compound	symmetry	system	experiment	theory	remark	result
ordered In₀.₂₅Ga₀.₇₅S	No. 156	+2% biaxial strain parallel to (0001), zero out-of-plane strain	-	r2SCAN+rVV10	-	theoretical band gap 1.41 eV
Ta₃VS₁₀	No. 38	-	-	DFT-r2SCAN	-	volume 27.8 Å³/atom
As2Se3	-	sheet	-	DFT-HSE06	-	ionization energy 5.89 eV
Ru2FeTa	Fm-3m	-	-	DFT-PBEsol	-	density of states within about 0.2 eV of the Fermi level 0.626 states/eV per atom; mean Fermi velocity 3.323 10⁵ m/s; spin polarisation near the Fermi level -20.09 %; shear modulus (Hill average) 110.2 GPa; Young's modulus (Hill average) 289.5 GPa; elastic constant C11 378.7 GPa
tungsten disulfide (WS₂)	-	2D sheet, biaxially strained in plane by +0.5%	-	DFT-PBE	-	ionization energy 5.69 eV
ScSbO₃	No. 148	-	-	GW (G₀W₀@PBE)	-	theoretical smallest direct gap 4.262 eV
WNbS₄	No. 187	biaxially strained by +0.5% in the (0001) plane	-	DFT-PBE	-	density of states within about 0.2 eV of the Fermi level 0.420 states/eV per atom
CSi₇	No. 156	external pressure of 1.5 GPa	-	GFN1-xTB (tight binding)	-	density of states within about 0.2 eV of the Fermi level 0.047 states/eV per atom
FePtPdNi	No. 47	biaxially strained by -3.6% in the (010) plane	-	DFT-PBE	-	lattice constant a 3.544 Å; lattice constant b 4.003 Å; lattice constant c 3.729 Å; density 13.06 g/cm³; mean distance to the nearest neighbour 2.572 Å; shortest distance from Pd to its first shell of neighbours 2.572 Å
CoPd	No. 187	-1.2% [11-20] uniaxial strain	unstrained CoPd (phase not stated): ordered moment 2 μB (for Co, neutron diffraction)	DFT-PBEsol	-	density of states within about 0.2 eV of the Fermi level 1.024 states/eV per atom; mean Fermi velocity 3.326 10⁵ m/s; spin polarisation near the Fermi level -73.49 %; largest spin moment on one atom 1.907 μB; energy relative to the unstrained cell 1.537 meV/atom; uniaxial stress, positive in tension -3.127 GPa
Ta₂TiC₃	No. 71	-	-	DFT (LDA)	-	theoretical band gap 0.00 eV
WMn3Zn4	P4/mmm	-	-	DFT-PBE	-	density of states within about 0.2 eV of the Fermi level 0.541 states/eV per atom; spin polarisation near the Fermi level -11.47 %; largest spin moment on one atom 3.083 μB
YFe₂Si₂	No. 139	-	-	DFT-PBEsol	-	volume 14.5 Å³/atom
ZrCo₆Ge₃Si₃	No. 187	-	-	DFT-PBEsol	-	volume 12.2 Å³/atom
W2Se3Te	P-3m1	P-3m1 order with 6% unlike pairs	-	rev-vdW-DF2	doubtful: it includes the strain energy of another functional's geometry	energy of formation -0.35 eV/atom
ordered Ta₀.₄Nb₀.₆C	No. 71	+1.5% [100] uniaxial strain	-	revPBE	-	density of states within about 0.2 eV of the Fermi level 0.361 states/eV per atom; energy relative to the unstrained cell 3.947 meV/atom; uniaxial stress, positive in tension 7.041 GPa
alpha-manganese telluride	-	lattice fixed to that of CrTe	unstrained MnTe (NiAs type, P63/mmc): ordered moment 5 μB (for Mn)	DFT (LDA)	-	density of states within about 0.2 eV of the Fermi level 0.866 states/eV per atom; mean Fermi velocity 3.195 10⁵ m/s; spin polarisation near the Fermi level -16.75 %; largest spin moment on one atom 3.648 μB
AlP	P63/mmc	-	-	optB88-vdW	-	elastic constant C11 134.3 GPa; elastic constant C12 144.4 GPa; elastic constant C13 1.65 GPa; elastic constant C33 16.45 GPa; elastic constant C44 0.56 GPa
CuAu-ordered InGaSb2	P-4m2	-	-	DFT-r2SCAN	-	shear modulus (Hill average) 26.87 GPa; Young's modulus (Hill average) 67.75 GPa; elastic constant C11 86.90 GPa; elastic constant C12 19.27 GPa; elastic constant C13 34.64 GPa; elastic constant C33 73.26 GPa
VFeCoNi	No. 47	-	-	WC	doubtful: it includes the strain energy of another functional's geometry	energy of formation -0.20 eV/atom
GeSi5N8	Pm	+1% uniaxial strain along [010]	-	HSE06@PBE	-	theoretical band gap 5.44 eV
CdCoAs2O7	C2/c	-	-	PBE+U	-	largest spin moment on one atom 2.720 μB
cuprite (copper(I) oxide)	-	biaxially strained by +2.4% in the (110) plane	unstrained Cu2O (cuprite, Pn-3m): hole mass 0.7 m_e (single crystal, 1.2 K, magneto-absorption up to 32 T with exciton level fit)	DFT-PBE	doubtful: the gap is so narrow that the bands may be inverted	hole mass (harmonic mean over directions) 0.412 m_e
Li5TaO5	C2/m	-0.75% uniaxial strain along [100]	-	TPSS	-	theoretical band gap 3.87 eV
ordered Mg₀.₅Hg₀.₅Se	No. 186	-	-	PET-OMat-S (machine-learned potential)	-	volume 28.8 Å³/atom
ordered W₀.₅Mo₀.₅STe	No. 187	-	-	DFT (LDA)	-	elastic constant C44 26.71 GPa; Poisson's ratio (Hill average) 0.215
ordered In₀.₂₅Al₀.₇₅N	No. 8	-	-	DFT (LDA)	-	theoretical smallest direct gap 2.307 eV
CdZn₃SO₃	No. 6	-	-	DFT-r2SCAN	-	lowest optical phonon at the zone centre (negative if imaginary) 43.61 cm⁻¹
Ba₂AsVO₆	No. 6	lattice fixed to that of Ba₂SbVO₆	-	DFT-r2SCAN	doubtful: the k-mesh, or the interpolation on it, may be too coarse	largest spin moment on one atom 0.456 μB
MnZnO2	P3m1	+3% biaxial strain in the (0001) plane	-	DFT-PBEsol	-	lattice constant a 3.388 Å; lattice constant c 5.127 Å; density 4.962 g/cm³; mean distance to the nearest neighbour 2.014 Å; shortest distance from Mn to its first shell of neighbours 2.037 Å; longest distance from Mn to its first shell of neighbours 2.046 Å
Cd₂BeSe₃	No. 156	-	-	DFT-PBEsol	doubtful	mean electronic relative permittivity 7.392; long-wavelength refractive index (mean over directions) 2.719
ordered YSc₀.₅In₀.₅N₂	No. 160	external pressure of 4 GPa	-	DFT-PBE	-	theoretical band gap 0.83 eV